crystal & symmetry & case & measured & method & remark & result \\
\hline
PbCdSn2Se4 & P-1 & - & - & r2SCAN+SOC & - & computed widest gap near the Fermi level 0.431 eV; computed gap between filled and empty levels 0.431 eV \\
BeHg$_3$Te$_6$Zn$_2$ & Cm & - & - & MS-B86bl & - & computed widest gap near the Fermi level 0.326 eV; computed gap between filled and empty levels 0.326 eV \\
AlInMgTe$_4$ & I$\bar{4}$ & - & - & RS-DDH & - & computed widest gap near the Fermi level 2.170 eV; computed gap between filled and empty levels 2.170 eV \\
CdMgTe$_6$Zn$_4$ & Pmm2 & neutral Te monovacancy (site 5 of 6), calculated in a cell of 24 atoms & - & DFT-r2SCAN & - & computed widest gap near the Fermi level 1.580 eV; computed gap between filled and empty levels 1.580 eV \\
2H-Se$_2$W & - & - & band gap = 1.2 eV (2H, bulk, indirect) & rev-vdW-DF2 & - & computed widest gap near the Fermi level 0.938 eV; computed gap between filled and empty levels 0.938 eV \\
stephanite (Ag$_5$S$_4$Sb) & - & - & band gap = 1.62 eV (stephanite, powder, diffuse reflectance spectroscopy) & DFT-PBEsol & - & computed widest gap near the Fermi level 0.606 eV; computed gap between filled and empty levels 0.606 eV \\
InGa6P7 & Imm2 & - & - & DFT-r2SCAN & - & computed widest gap near the Fermi level 1.738 eV; computed gap between filled and empty levels 1.738 eV \\
CuO$_8$P$_2$Zn$_2$ & P$\bar{1}$ & Hg atom occupying a Zn lattice site, 1-in-4 replacement & - & DD-r2SCANH & doubtful & computed widest gap near the Fermi level 5.288 eV \\
Mg2Si2P3As & C2 & - & - & LMBJ & - & computed widest gap near the Fermi level 2.011 eV; computed gap between filled and empty levels 2.011 eV \\
α-O$_8$V$_2$Zn$_3$ & - & Pt atom occupying a vanadium lattice site, 1-in-4 replacement & undoped O8V2Zn3 (Cmce): band gap = 2.96 eV (powder, UV-vis absorption edge with integrating sphere) & r2SCAN+rVV10 & - & computed widest gap near the Fermi level 1.037 eV; computed gap between filled and empty levels 1.037 eV \\
AgAl$_3$As$_2$Se$_2$ & P$\bar{4}$m2 & I atom occupying a Se lattice site, 1-in-8 replacement & - & DFT-HSE06 & - & computed widest gap near the Fermi level 1.909 eV; computed gap between filled and empty levels 0.000 eV \\
monoclinic GaTe & C2/m & Sn substituting for Te (site 3 of 3), 1 in 18 & undoped GaTe (C2/m): band gap = 1.64 eV (single crystal, 295 K, optical absorption) & r2SCAN+D3(BJ)-ATM & - & computed widest gap near the Fermi level 0.667 eV; computed gap between filled and empty levels 0.000 eV \\
SrYBS4 & P21/m & neutral S-on-B antisite, 28-atom cell & - & PBE0 & doubtful & computed widest gap near the Fermi level 1.904 eV \\
ordered Mg$_{0.25}$Cd$_{0.75}$Te & I$\bar{4}$2m & - & - & r2SCAN+D4 & - & computed widest gap near the Fermi level 1.672 eV; computed gap between filled and empty levels 1.672 eV \\
PtS$_4$Se$_4$Sn$_3$ & P3m1 & Ga atom occupying a Sn lattice site (site 1 of 3), 1-in-9 replacement & - & DFT-HSE06 & doubtful: the k-mesh, or the interpolation on it, may be too coarse & computed widest gap near the Fermi level 0.841 eV \\
Cd$_3$Se$_3$TeZn & Pm & - & - & B1WC & - & computed widest gap near the Fermi level 1.435 eV; computed gap between filled and empty levels 1.435 eV \\
ordered Ga$_{0.75}$Al$_{0.25}$N & P3m1 & - & Ga0.75Al0.25N (alloy, P63mc): band gap = 3.95 eV (film, 106 nm, 300 K, spectroscopic ellipsometry) & DFT-r2SCAN & - & computed widest gap near the Fermi level 2.723 eV; computed gap between filled and empty levels 2.723 eV \\
ordered InSe$_{0.875}$S$_{0.125}$ & P3m1 & neutral Se monovacancy (site 2 of 7), calculated in a cell of 48 atoms & - & RS-DDH & - & computed widest gap near the Fermi level 1.062 eV; computed gap between filled and empty levels 1.062 eV \\
Ge11Si5 & P3m1 & - & - & DFT-r2SCAN & - & computed widest gap near the Fermi level 0.324 eV; computed gap between filled and empty levels 0.324 eV \\
CuBS2 & I-42d & Ti substituting for Cu, 25% Ti & CuBS2 (I-42d): optical gap = 3.61 eV (at an unstated temperature, by diffuse reflectance, on a powder) & SCAN+rVV10 & - & computed widest gap near the Fermi level 0.936 eV; computed gap between filled and empty levels 0.000 eV \\
Gd7O12 & R-3 & S substituting for O (3-fold site), 1 in 24 & - & r2SCAN50 & - & computed widest gap near the Fermi level 7.596 eV; computed gap between filled and empty levels 7.596 eV; net spin moment of the cell 98 μB; largest spin moment on one atom 6.973 μB \\
Zr3Pt4Sb4 & I-42m & neutral Zr-on-Sb antisite (4-fold site), 33-atom cell & - & MS-B86bl & - & computed widest gap near the Fermi level 0.597 eV; computed gap between filled and empty levels 0.000 eV \\
AlAs$_5$Ga$_5$Sb & Pm & neutral Ga self-interstitial, calculated in a cell of 24 atoms & - & DFT-HSE06 & - & computed widest gap near the Fermi level 0.568 eV; computed gap between filled and empty levels 0.000 eV \\
AlCrLa$_3$S$_7$ & P6$_3$ & neutral S monovacancy (site 2 of 3), calculated in a cell of 24 atoms & - & r2SCANh & doubtful & computed widest gap near the Fermi level 0.789 eV \\
delafossite CuInO2 & R-3m & Te substituting for In, 1 in 7 & - & DFT-PBEsol & - & computed widest gap near the Fermi level 1.073 eV; computed gap between filled and empty levels 0.000 eV \\
As$_3$Cd$_2$SbSn$_2$ & C2 & - & - & HISS & - & computed widest gap near the Fermi level 0.401 eV; computed gap between filled and empty levels 0.401 eV \\
LaP$_2$S$_7$Tl$_2$ & C2/m & neutral P monovacancy (next to 4 S), calculated in a cell of 24 atoms & - & DFT-r2SCAN & doubtful & computed widest gap near the Fermi level 0.731 eV \\
O$_7$Rb$_2$Se$_2$ & C2/c & - & - & DSH & - & computed widest gap near the Fermi level 8.740 eV; computed gap between filled and empty levels 8.740 eV \\
Al$_3$As$_6$BIn$_2$ & Cm & Si atom occupying an In lattice site (site 2 of 2), 1-in-6 replacement & - & DFT-HSE06 & - & computed widest gap near the Fermi level 1.084 eV; computed gap between filled and empty levels 0.000 eV \\
BaO$_6$OsTe & P312 & neutral Li in an interstitial position, calculated in a cell of 27 atoms & - & DFT-HSE06 & - & computed widest gap near the Fermi level 1.161 eV; computed gap between filled and empty levels 0.000 eV; net spin moment of the cell 5 μB; largest spin moment on one atom 1.402 μB \\
ordered Zn$_{0.5}$Cd$_{0.5}$Te & P3m1 & Cl atom occupying a Te lattice site (site 5 of 6), 1-in-18 replacement & - & DFT-PBEsol & - & computed widest gap near the Fermi level 0.545 eV; computed gap between filled and empty levels 0.000 eV \\
MgSSe$_7$Zn$_7$ & Cm & - & - & DFT-HSE06 & - & computed widest gap near the Fermi level 2.640 eV; computed gap between filled and empty levels 2.640 eV \\